Computed values

Calculations on WO$_{2}$ in R3m, no. 160 with PBE+D3(BJ) yield a shear modulus (Hill average) of 62.68 GPa, a Young's modulus (Hill average) of 158.1 GPa and an energy relative to the P63/mmc structure of -0.33 meV/atom.

Calculations on WNi in P4/mmm with PBEsol yield a lowest optical phonon at the zone centre (negative if imaginary) of 174.7 cm⁻¹.

Calculations on Al5InN6 in P31m (+3% biaxial strain in the (0001) plane) with r2SCAN+D3(BJ)-ATM (remark: without LO-TO splitting) yield a top optical phonon of 737 cm⁻¹.

Calculations on a sheet of NbSe2 (-2.4% biaxial strain in its plane) with r2SCAN (remark: without LO-TO splitting) yield a top optical phonon of 309 cm⁻¹.

With LDA, we obtain for AlBNSb in P-6m2, no. 187 (remark: without LO-TO splitting) a top optical phonon of 947 cm⁻¹.

With PBE+D3(BJ), we obtain for WMo3Te8 in Pm (-1.5% biaxial strain in the (001) plane) a lattice constant a of 6.215 Å, a lattice constant b of 3.416 Å, a lattice constant c of 13.55 Å, a density of 8.636 g/cm³, a mean distance to the nearest neighbour of 2.723 Å and a shortest distance from Mo to its first shell of neighbours of 2.691 Å.

When CrAu4 (I4/m) is measured, the ordered moment is 3.2 μB (Au4X structure, for Cr, literature magnetic measurement). Calculations on CrAu$_{4}$ in I4/m, no. 87 with PBE yield a density of states within about 0.2 eV of the Fermi level of 0.492 states/eV per atom, a spin polarisation near the Fermi level of 27.00 %, a largest spin moment on one atom of 3.548 μB, a Drude plasma energy (mean over directions) of 5.585 eV, a Drude plasma energy (in the basal plane) of 5.639 eV and a Drude plasma energy (along c) of 5.475 eV.

Calculations on HfSeS in P-3m1, no. 164 with PBE+D3(BJ) yield a shear modulus (Hill average) of 27.24 GPa, a Young's modulus (Hill average) of 65.87 GPa, an elastic constant C11 of 128.8 GPa, an elastic constant C12 of 23.52 GPa and an elastic constant C13 of 9.17 GPa.

In experiments on PbTiO3 (P4mm), the formation enthalpy is -1195 kJ/mol, or -2.4765 eV/atom (298 K). With PBE+rVV10L, we obtain for cubic PbTiO3 in Pm-3m (started as Pm-3m) an energy of formation of -2.40 eV per atom.

With rigid-ion Morse (force field), we obtain for Mg3ZnO4 in Pm-3m (at 5 GPa) a volume of 9.2 Å³ per atom.

Calculations on 1T-SnSe$_{2}$ in P-3m1, no. 164 with SevenNet-l3i5+D3(BJ) (machine-learned potential) yield a bulk modulus of 30 GPa.

With r2SCAN, we obtain for HfPtSi in F-43m, no. 216 an elastic constant C44 of 88.07 GPa, a Poisson's ratio (Hill average) of 0.316, a longitudinal speed of sound in a polycrystal of 4.755 km/s, a transverse speed of sound in a polycrystal of 2.468 km/s and an elastic Debye temperature of 309.9 K.

With WC, we obtain for RuSi2 in Fm-3m a density of states at the Fermi level of 0.858 states/eV per atom.

In experiments on HfTiO4 (Pbcn), the density is 7.21 g/cm³. Calculations on HfTiO$_{4}$ in R-3m, no. 166 with PBEsol yield a lattice constant a of 3.491 Å, a lattice constant c of 16.79 Å, a density of 8.162 g/cm³ and a mean distance to the nearest neighbour of 2.088 Å.

In the lab, AgGaSe2 (I-42d) shows a volume of 24.26 Å³/atom (diffraction). With PBEsol, we obtain for chalcopyrite AgGaSe$_{2}$ a volume of 24.8 Å³ per atom.

In the lab, GaN (P63mc) shows a band gap of 3.34 eV. With HSE06, we obtain for wurtzite GaN in P63mc a computed smallest direct gap of 2.978 eV.

With PBEsol, we obtain for KInP$_{2}$S$_{7}$ in C2, no. 5 (under biaxial strain of -0.75% in the (001) plane) a hole mass (harmonic mean over directions) of 0.947 m_e, an energy relative to the unstrained cell of 0.537 meV/atom and a mean in-plane stress, positive in tension of -0.429 GPa.

Calculations on W$_{2}$MoSi$_{6}$ in Fmmm, no. 69 with PET-OMAD-S (machine-learned potential) (remark: without LO-TO splitting) yield a top optical phonon of 422 cm⁻¹.

With PBEsol, we obtain for Sn$_{6}$O in P-31m, no. 162 a volume of 23.5 Å³ per atom.

With LDA, we obtain for a freestanding sheet of PbSb$_{2}$Te$_{4}$ an electron affinity of 4.49 eV.

Calculations on Ba$_{2}$SrSn$_{3}$O$_{9}$ in Pm, no. 6 (fixed Ba$_{2}$SrTi$_{3}$O$_{9}$ cell) with PBE yield a mean distance to the nearest neighbour of 2.171 Å and a mean distance from the Sn site to its 6 nearest neighbours of 2.017 Å.

In the lab, AuO2F6 (P-1) shows a = 4.933, b = 4.973, c = 5.006 Å (diffraction, on the paper's own axes). Calculations on α-AuO$_{2}$F$_{6}$ (P = 4 GPa) with r2SCAN+D3(BJ) yield a lattice constant a of 4.589 Å, a lattice constant b of 4.751 Å, a lattice constant c of 4.859 Å, a density of 5.630 g/cm³, a mean distance to the nearest neighbour of 1.746 Å and a shortest distance from O to its first shell of neighbours of 1.163 Å.

With r2SCAN, we obtain for Pb$_{4}$GeSn$_{3}$ in P2, no. 3 (under uniaxial strain of +1% in the [001] direction) a lattice constant a of 6.600 Å, a lattice constant b of 6.635 Å, a lattice constant c of 6.750 Å, a density of 7.065 g/cm³, a mean distance to the nearest neighbour of 2.809 Å and a shortest distance from Pb to its first shell of neighbours of 2.790 Å.

With PBE, we obtain for TiCu$_{2}$Al in P4mm, no. 99 a density of states within about 0.2 eV of the Fermi level of 0.646 states/eV per atom and a mean Fermi velocity of 3.612 10⁵ m/s.